DFT results

| crystal | space group | system | theory | remark | net magnetization [μB per atom] | measured |
|---|---|---|---|---|---|---|
| C5H10N2NiO8 | P-1 | - | LDA | - | 0.08 | - |
| Pt-Co compound PtCo2 | Fd-3m | all spins aligned parallel | r2SCAN | - | 1.44 | - |
| Ni-Fe compound NiFe | Pm-3m | - | PBEsol | - | 1.74 | Fe0.5Ni0.5 (alloy, Fm-3m): saturation moment per atom 1.56 μB (single crystal, 300 K, disordered, volume magnetization) |
| manganese ruthenium iodide MnRuI6 | C2/m | - | mBEEF | - | 0.79 | - |
| Sc-Hf-Co-Zn compound ScHfCoZn | P4mm | magnetic moments reversed on every other (100) plane | r2SCAN | doubtful | 0.00 | - |
| inverse Heusler Fe2CoSi | F-43m | +1% biaxial strain parallel to (001) | LDA | - | 1.18 | unstrained Fe2CoSi (F-43m): saturation moment per atom 1.22 μB (polycrystal, 5 K, SQUID magnetometry at 5 T) |
| tantalum manganese sulfide TaMn2S6 | C2/m | magnetic moments reversed on every other (010) plane | vdW-DF-cx | - | 0.00 | - |
| C10H14FeN4O12 | P-1 | under 2 GPa pressure | HSE06 | - | 0.10 | - |